crystal	symmetry	system	measured	method	remark	result
SnGeS2Se2	Pm	+1.6% uniaxial strain along [001]	-	PBE+D3(BJ)	-	frequency of the lowest Γ-point optical mode (negative values denote imaginary frequencies) 73.00 cm-1
wurtzite BeSe	P6_3mc, hexagonal	biaxially strained by +3% in the (0001) plane, cell otherwise fixed	-	DFT (PBEsol)	-	E_strain 17.61 meV per atom; avg. in-plane stress (+ = tension) 5.298 GPa
SrMnF5	P2_12_12_1, orthorhombic	-	-	PBE+U	-	enthalpy of formation -3.42 eV/atom
Pt3Zn3AlSn	Amm2, orthorhombic	-	-	PET-OMAD-S (machine-learned potential)	-	volume per atom 15.2 Å^3/atom
BaMgTe4	P2_1/c, monoclinic	in the unit cell of CaMgTe4	-	PBE0@PBE	-	theoretical minimum vertical band gap 2.494 eV
GeSn2N4	P2_1/m, monoclinic	under 5 GPa	-	DFT (PBEsol)	-	lattice parameter along the a axis 8.685 Å; lattice parameter b 3.278 Å; c-axis lattice parameter 8.270 Å; theoretical density 5.961 g/cm3; average nearest-neighbour interatomic distance 1.906 Å; average distance from the Sn site to its 4 nearest neighbors 2.011 Å
Ba2InSbSe5	Cmc21	-1.5% biaxial strain in the (001) plane	-	DFT-LDA	-	longest center-to-vertex distance in the Ba coordination polyhedron 3.679 Å; strain perpendicular to the (001) plane 1.751 %
Ba6AgIn	P-6m2, hexagonal	under 0.5 GPa	-	r2SCAN+SOC	-	mean density of states in a window of roughly ±0.2 eV centred on EF 1.292 states/eV per atom
LiYAgP2	Pmmm, orthorhombic	-	-	DFT (PBEsol)	-	enthalpy of formation -0.75 eV/atom
ZrCoAuIn	P4mm, tetragonal	-	-	DFT (PBE)	-	enthalpy of formation -0.25 eV/atom
TiAl2	I4/mmm	-	-	DFT-LDA	-	density of states at the Fermi energy 0.472 states/eV per atom; average electron speed at the Fermi level 5.389 10⁵ m/s
MnTe	P6_3/mmc, hexagonal	(0001) biaxial strain, ε = -1.2%	unstrained MnTe (hexagonal, P63/mmc): density 6.2 g/cm³	DFT-LDA	-	lattice parameter along the a axis 3.909 Å; c-axis lattice parameter 5.138 Å; theoretical density 8.915 g/cm3; average nearest-neighbour interatomic distance 2.583 Å; minimum distance from Mn to its nearest neighbors 2.569 Å; longest center-to-vertex distance in the Mn coordination polyhedron 2.597 Å
CoCuZn4Hg4	Cmm2	-	-	SevenNet-0 (machine-learned potential)	-	volume per atom 20.9 Å^3/atom
Sc2InGaO6	P-6m2	-	-	MS2	doubtful: it includes the strain energy of another functional's geometry	enthalpy of formation -2.62 eV/atom
BaSc2Si2O8	P-3c1, trigonal	-	-	PW91	doubtful: it includes the strain energy of another functional's geometry	enthalpy of formation -3.16 eV/atom
B20 CoSi	P213	-	C11 354.3 GPa (single crystal, 6.5 K, sound velocities), C12 131.3 GPa (single crystal, 300 K), C44 118.5 GPa (single crystal, 6.5 K, sound velocities)	r2SCAN meta-GGA	-	Voigt–Reuss–Hill shear modulus 130.9 GPa; Hill-averaged Young's modulus 334.0 GPa; elastic tensor component C11 418.5 GPa; elastic tensor component C12 163.0 GPa; elastic tensor component C44 133.1 GPa; ν (Hill average) 0.276
TiNbN2	Imma	-	-	DFT (PBEsol)	-	theoretical energy band gap 0.00 eV
YIn2	P4/nmm	-	-	SevenNet-0 (machine-learned potential)	-	bulk modulus 52 GPa
SnTiI8	P2, monoclinic	-	-	MS2	doubtful: it includes the strain energy of another functional's geometry	enthalpy of formation -0.66 eV/atom
MgCd2ZnO4	Pm, monoclinic	(100) biaxial strain, ε = +0.8%	-	DFT (PBEsol)	-	volume per atom 13.8 Å^3/atom
NaCuNb2O6	R3	-	-	WC	doubtful	average electron effective mass 1.02 m₀
ordered Sc0.5Al0.5N	C2/m, monoclinic	-	-	SevenNet-l3i5 (machine-learned potential)	-	volume per atom 10.0 Å^3/atom
marcasite FeS2	Pnnm	-	volume 13.61 Å³/atom (diffraction)	DFT (PBE)	-	volume per atom 13.5 Å^3/atom
SrCaTiSnO6	Pmmm, orthorhombic	under 7.5 GPa	-	DFT (PBE)	-	theoretical energy band gap 3.06 eV